Calculated properties

Compound  Symmetry  Case  Theory  Remark  Calculated Eg [eV]  observed
Ag2S  Cmcm  -1.5% biaxial strain in the (001) plane, other dimensions held  r2SCAN meta-GGA  -  1.54  unstrained Ag2S (α, P21/c): band gap = 0.9 eV (bulk, approximate value)
ZrGe2N4  R3m  -1.5% uniaxial strain along [0001]  DFT (PBEsol)  -  1.04  -
KPbCO3F  P-6m2, no. 187  -  GW (G₀W₀@PBE)  -  5.21  -
Ru2PtNiGe4  Pm, no. 6  -2% uniaxial strain along [100]  DFT (PBEsol)  -  0.00  -
ordered MgS0.5Se0.5  P-4m2, no. 115  -1% biaxial strain in the (001) plane  GW (G₀W₀@LDA)  -  4.03  -
InGaPAs  P3m1, no. 156  +1% biaxial strain in the (11-20) plane  GW (G₀W₀@PBEsol)  -  0.84  -
HfZrGe2O8  P2, no. 3  -  r2SCAN0  -  6.26  -
WSO6  I4/mmm, no. 139  at 7.5 GPa  DFT (PBEsol)  doubtful  1.22  -
GaAl2N3  P3m1, no. 156  P3m1 order with 33% unlike pairs  PW91  -  3.00  GaAl2N3 (alloy, P63mc): band gap = 4.87 eV (film, optical transmittance and reflectance)
ordered Sn0.5Si0.5O2  F-43m, no. 216  -  GW (G₀W₀@PBEsol)  -  5.90  -
2H-WSe2  P6_3/mmc, no. 194  +3.6% biaxial strain in the (0001) plane, other dimensions held  DFT-LDA  -  0.74  unstrained WSe2 (2H, P63/mmc): band gap = 1.2 eV (bulk, indirect)
6H-SiC  -  started as P63mc  GW (G₀W₀@PBE)  -  2.86  band gap = 3.0 eV (6H, indirect)
KScHf2O6  Amm2  at 8 GPa  DFT (PBEsol)  -  3.53  -
In2GaAlP4  Cm, no. 8  -  HSE06 hybrid DFT  -  2.10  Al0.25Ga0.25In0.5P (alloy, F-43m): band gap = 2.25 eV (disordered alloy, at direct-indirect crossover composition)
Ta3SnTe6  P6_3/mcm, no. 193  -  DFT (PBE)  -  0.00  -
GeF2  P2_12_12_1, no. 19  -  rev-vdW-DF2  -  4.08  -
SnSi5C6  P3m1, no. 156  +1% uniaxial strain along [0001]  GFN1-xTB (tight binding)  -  1.78  -
ScInAlN3  I4mm, no. 107  +1% biaxial strain in the (001) plane  DFT (PBEsol)  -  0.85  -
Zr4Al2CN  P-3m1, no. 164  +2.4% biaxial strain in the (0001) plane, other dimensions held  DFT (PBEsol)  -  0.00  -
Ba2ScTaO6  P4/mmm, no. 123  -3.6% biaxial strain in the (001) plane  DFT (PBEsol)  -  1.06  unstrained Ba2ScTaO6 (Fm-3m): band gap = 4.66 eV (powder, diffuse reflectance)
GaSb  -  +0.75% biaxial strain in the (110) plane  DFT (PBE)  -  0.00  unstrained GaSb (zincblende, F-43m): band gap = 0.75 eV (300 K, direct)
TiSi2O6  C222, no. 21  on the lattice of GeSi2O6  DFT-LDA  -  4.50  -
ZrNBr  Pmmn  on the lattice of ZrNI  r2SCAN meta-GGA  -  2.20  -
TiSn3S8  R-3m, no. 166  on the lattice of ZrSn3S8  DFT (PBEsol)  -  0.37  -
ordered WSe1.25Te0.75  P3m1, no. 156  +0.75% biaxial strain in the (0001) plane  HSE06@PBE  -  0.59  -
MgPbS2  Pmmn, no. 59  +2% uniaxial strain along [100]  HSE06@PBE  -  1.77  -
ordered Sn0.25Si0.75O2  P-4m2, no. 115  -  PBEsol+D3(BJ)  -  3.62  -
ordered Ge0.5Sn0.5Se2  -  nanosheet, +0.8% biaxial strain in its plane  HSE06 hybrid DFT  -  0.99  -
Sc2YN3  P-3m1, no. 164  -1% biaxial strain in the (0001) plane  DFT (PBEsol)  -  0.00  -
ScTaO4  Cmc2_1, no. 36  at 10 GPa  DFT (PBEsol)  -  3.74  -
LuGaO3  C2/m, no. 12  -  HSE06@PBE  -  4.77  -
zinc-blende Si0.5Ge0.5  -  +1% biaxial strain in the (001) plane, other dimensions held  DFT (PBEsol)  -  0.39  Si0.5Ge0.5 (alloy, amorphous): optical gap = 1.43 eV (film, hydrogenated a-Si,Ge:H, about 50 at.% Ge, magnetron sputtered, Tauc plot)